## Zr2Pt3Al [R-3m]
DFT (r2SCAN) results
crystallographic density D_x: 12.89 g/cc
average nearest-neighbor distance ⟨d_NN⟩: 2.713 Å
lattice parameter along the a axis: 5.358 Å
c-axis lattice parameter: 12.36 Å
mean bond length between the Zr site and its 16 nearest neighbours: 3.115 Å

## SrCa₂In₃Bi₆ [C2/m, monoclinic]
DFT (PBEsol) results
crystallographic density D_x: 8.451 g/cc
average nearest-neighbor distance ⟨d_NN⟩: 3.386 Å
lattice parameter along the a axis: 11.79 Å
lattice constant b: 7.023 Å
c-axis lattice parameter: 8.390 Å
cell angle beta (conventional cell): 92.19 deg

## BaMoBiO₆ [P312, trigonal]
DFT (r2SCAN) results
crystallographic density D_x: 5.972 g/cc
average nearest-neighbor distance ⟨d_NN⟩: 2.053 Å
lattice parameter along the a axis: 5.580 Å
c-axis lattice parameter: 5.550 Å
mean bond length between the Bi site and its 6 nearest neighbours: 2.186 Å

## ordered WNbS₂Te₀.₅Se₁.₅ [Pm, monoclinic]
r²SCAN+rVV10 results
crystallographic density D_x: 6.974 g/cc
average nearest-neighbor distance ⟨d_NN⟩: 2.494 Å
lattice parameter along the a axis: 5.776 Å
lattice constant b: 3.318 Å
c-axis lattice parameter: 13.14 Å
cell angle beta (conventional cell): 98.56 deg

## In₄GaN₃As₂ [R3m, rhombohedral]
DFT (r2SCAN) results
crystallographic density D_x: 6.225 g/cc
average nearest-neighbor distance ⟨d_NN⟩: 2.240 Å
lattice parameter along the a axis: 3.726 Å
c-axis lattice parameter: 47.99 Å
mean bond length between the N site and its 4 nearest neighbours: 2.213 Å

## Nb₂Ta₃V [R-3m, rhombohedral]
DFT (r2SCAN) results
crystallographic density D_x: 12.07 g/cc
average nearest-neighbor distance ⟨d_NN⟩: 2.758 Å
lattice parameter along the a axis: 5.448 Å
c-axis lattice parameter: 12.52 Å
average distance d_avg from V to the 6 nearest atoms: 2.613 Å
average distance d_avg from Ta to the 6 nearest atoms: 2.687 Å

## PdPt₃Te₄ [C2/m, monoclinic]
DFT (PBEsol) results
crystallographic density D_x: 11.71 g/cc
average nearest-neighbor distance ⟨d_NN⟩: 2.781 Å
lattice parameter along the a axis: 13.29 Å
lattice constant b: 4.208 Å
c-axis lattice parameter: 7.281 Å
cell angle beta (conventional cell): 123.2 deg

## BaCo₂Ge₂ [I4/mmm, tetragonal]
DFT (PBEsol) results
crystallographic density D_x: 7.074 g/cc
average nearest-neighbor distance ⟨d_NN⟩: 2.509 Å
lattice parameter along the a axis: 3.963 Å
c-axis lattice parameter: 11.97 Å
mean bond length between the Ba site and its 16 nearest neighbours: 3.467 Å
observed: a = 4.086, c = 11.779 Å (X-ray diffraction)

## BaRhAu2 [R-3m]
DFT (r2SCAN) results
crystallographic density D_x: 10.46 g/cc
average nearest-neighbor distance ⟨d_NN⟩: 2.831 Å
lattice parameter along the a axis: 4.611 Å
c-axis lattice parameter: 16.40 Å
mean bond length between the Au site and its 6 nearest neighbours: 2.767 Å

## Li₃Zr₃Pd₂PtGa₃ [Imm2, orthorhombic]
DFT (r2SCAN) results
crystallographic density D_x: 8.057 g/cc
average nearest-neighbor distance ⟨d_NN⟩: 2.722 Å
lattice parameter along the a axis: 4.457 Å
lattice constant b: 13.37 Å
c-axis lattice parameter: 6.304 Å
average distance d_avg from Pt to the 8 nearest atoms: 2.736 Å

## ZrTiNi2Cu2In2 [P-4m2]
DFT (r2SCAN) results
crystallographic density D_x: 8.429 g/cc
average nearest-neighbor distance ⟨d_NN⟩: 2.670 Å
lattice parameter along the a axis: 4.394 Å
c-axis lattice parameter: 6.257 Å
mean bond length between the Ni site and its 14 nearest neighbours: 2.876 Å

## CsLi₂RhCl₆ [R-3, rhombohedral]
DFT (r2SCAN) results
crystallographic density D_x: 2.788 g/cc
average nearest-neighbor distance ⟨d_NN⟩: 2.500 Å
lattice parameter along the a axis: 6.248 Å
c-axis lattice parameter: 24.43 Å
mean bond length between the Li site and its 6 nearest neighbours: 2.546 Å

## Ra₂LaMoO₆ [Fm-3m, cubic], -1% biaxial strain parallel to (001)
DFT (r2SCAN) results
crystallographic density D_x: 8.024 g/cc
average nearest-neighbor distance ⟨d_NN⟩: 2.217 Å
shortest bond length from O to its first coordination sphere: 1.954 Å
distance from O to its farthest first-shell neighbor: 1.976 Å
lattice strain perpendicular to the (001) planes: 0.599 %

## L12 Au₃Cu, +2% biaxial strain parallel to (110)
DFT (r2SCAN) results
crystallographic density D_x: 16.56 g/cc
average nearest-neighbor distance ⟨d_NN⟩: 2.773 Å
shortest bond length from Au to its first coordination sphere: 2.773 Å
distance from Au to its farthest first-shell neighbor: 2.893 Å
lattice strain perpendicular to the (110) planes: -2.241 %

## NaHgSbO₄ [I-4, tetragonal]
DFT (r2SCAN) results
crystallographic density D_x: 5.292 g/cc
average nearest-neighbor distance ⟨d_NN⟩: 1.999 Å
lattice parameter along the a axis: 5.788 Å
c-axis lattice parameter: 7.669 Å
mean bond length between the O site and its 3 nearest neighbours: 2.150 Å

## Sn3GeO4 [P1]
r²SCAN+rVV10 results
crystallographic density D_x: 5.643 g/cc
average nearest-neighbor distance ⟨d_NN⟩: 2.004 Å
lattice parameter along the a axis: 4.975 Å
lattice constant b: 5.264 Å
c-axis lattice parameter: 5.539 Å
average distance d_avg from Ge to the 3 nearest atoms: 1.906 Å